Calculated properties

crystal	space group	system	method	remark	volume per atom [A^3/atom]	lab value
Zr2CN	R-3m	-	MACE-MPA-0 (machine-learned potential)	-	12.6	-
AlBP2	P3m1	-	DFT (PBEsol)	-	15.8	-
Zr2SrPbO6	Amm2	-	MACE-MPA-0 (machine-learned potential)	-	15.1	-
V3Na2Cl8	R-3m	-	SevenNet-0 (machine-learned potential)	not the ground state	24.1	-
Ru2B3	P6_3/mmc	-	DFT (r2SCAN)	-	9.4	volume = 9.36 Å³/atom (diffraction)
WTaCN	Pmm2	-	SevenNet-l3i5 (machine-learned potential)	-	10.7	-
rhombohedral perovskite AlBiO3	-	-	DFT (PBEsol)	-	11.0	-
15R-zinc sulfide	-	-	MACE-MPA-0 (machine-learned potential)	-	20.2	volume = 19.85 Å³/atom (15-layer polytype, diffraction)
NiLuC2	Amm2	-	DFT (PBEsol)	-	11.2	-
Al2Zn3Ge3N8	Cmm2	5 GPa	DFT (PBEsol)	-	11.0	-
NbSi3CGe3	R3m	-	PET-OMat-S (machine-learned potential)	-	18.7	-
2H-niobium disulfide	-	-	r2SCAN+rVV10	-	19.7	-